Li6UO6 (R-3m), (10-11) surface, 5.2 Å film
functional: HSEsol
calculated minimum direct band gap: 4.151 eV

ordered LaAs$_{0.5}$Sb$_{0.5}$ (P4/mmm)
functional: TASK
calculated minimum direct band gap: 0.363 eV

Ga$_2$InAs$_2$Sb (Cm), (010) face, 10.5 Å film
functional: HSE06
calculated minimum direct band gap: 1.476 eV

SrBa$_2$S$_3$ (P-3m1), (10-10) face, 3.8 Å film
functional: AM05
calculated minimum direct band gap: 1.615 eV

Sb4STe5 (Cm)
functional: r2SCAN+D4
calculated minimum direct band gap: 0.278 eV

Ba2ZnNAs (P21/m), (010) surface, 6.2 Å film
functional: HSE06
calculated minimum direct band gap: 0.849 eV

ZrSnS4 (Cm), sheet, 2 layers
functional: HSE06+D3
calculated minimum direct band gap: 1.819 eV

potassium hexafluoroarsenate(V) (C2/m), (010) face, 3.8 Å film
functional: HSE06
calculated minimum direct band gap: 8.629 eV

Pb5Se2Te3 (I4/mmm)
functional: HSE12
calculated minimum direct band gap: 1.020 eV

CuCsSe (Cmcm), (100) face, 8.2 Å film
functional: HSE06
calculated minimum direct band gap: 1.256 eV

Ti2SnPtSe8 (C2/m)
functional: HISS
calculated minimum direct band gap: 1.250 eV

ordered Cd$_{0.8}$Zn$_{0.2}$Se (R3m), (11-20) face, 6.3 Å film
functional: HSE06
calculated minimum direct band gap: 2.397 eV

Al$_2$Si$_2$O$_7$ (P2$_1$/c)
functional: r²SCAN
calculated minimum direct band gap: 6.004 eV

CdCaI$_4$ (C2/m), two-dimensional (2D) nanosheet, 2 layers
functional: HSE06+D3
calculated minimum direct band gap: 3.556 eV
hole effective mass m$_h$* harmonically averaged over directions: 1.017 m₀

ordered Ga$_{0.5}$Al$_{0.5}$Sb (Pmn2$_1$), (100) face, 8.7 Å film
functional: HSE06
calculated minimum direct band gap: 1.904 eV

CsNa2F3 (Immm), (010) surface, 9.1 Å film
functional: HSE06
calculated minimum direct band gap: 6.808 eV

ordered In$_{0.25}$Ga$_{0.75}$As$_{0.25}$Sb$_{0.75}$ (R3m), (11-20) face, 8.6 Å film
functional: HSE06
calculated minimum direct band gap: 1.428 eV

LaHCl$_2$ (R3m), two-dimensional (2D) nanosheet, 1 layer
functional: HISS+SOC
calculated minimum direct band gap: 6.666 eV

SrAg2Te2 (P-3m1), (11-20) surface, 13.9 Å film
functional: r2SCAN+rVV10
calculated minimum direct band gap: 1.577 eV

ordered Hg$_{0.5}$Zn$_{0.5}$S (Pmc2$_1$)
functional: GW (G0W0@PBE)
calculated minimum direct band gap: 1.343 eV

LiZnCl3 (C2/m)
functional: r2SCAN+D3(BJ)
calculated minimum direct band gap: 5.046 eV

AcNaPo$_2$ (R-3m), (11-20) face, 9.6 Å film
functional: HSE06
calculated minimum direct band gap: 1.984 eV

Al$_2$Si$_2$P$_3$Br$_3$ (P31m), two-dimensional (2D) nanosheet, 4 layers
functional: HSE06+D3
calculated minimum direct band gap: 2.562 eV

BiSBr (P21/m), sheet, 1 layer
functional: HISS
calculated minimum direct band gap: 3.186 eV
hole effective mass m$_h$* harmonically averaged over directions: 0.952 m₀
experiment: BiSBr (Pnma): smallest direct gap = 2.25 eV (nanostructure, optical absorption)

Ge$_5$Si (P2$_1$/m), (010) face, 6.0 Å film, hydrogen-capped
functional: r²SCAN
calculated minimum direct band gap: 1.750 eV

ZnSr$_2$PAs (Cmc2$_1$), (110) face, 4.1 Å film
functional: r²SCAN
calculated minimum direct band gap: 1.430 eV

ordered BeSn$_{0.5}$Si$_{0.5}$P$_2$ (I-4)
functional: HSE06
calculated minimum direct band gap: 1.910 eV

TiRhAs (F-43m), (110) surface, 4.1 Å film
functional: HSE06
calculated minimum direct band gap: 1.073 eV

MgCd4Te5 (R3m), (11-20) surface, 4.6 Å film
functional: SG4
calculated minimum direct band gap: 2.204 eV

SnAg$_2$BeTe$_4$ (I-42m), (100) face, 12.1 Å film
functional: r²SCAN
calculated minimum direct band gap: 0.765 eV

orthorhombic perovskite calcium hafnium sulfide, (100) face, 3.5 Å film
functional: HSEsol
calculated minimum direct band gap: 1.342 eV

lanthanum oxide bromide, (101) slab, about 14 Å thick
functional: HSE06
calculated minimum direct band gap: 4.078 eV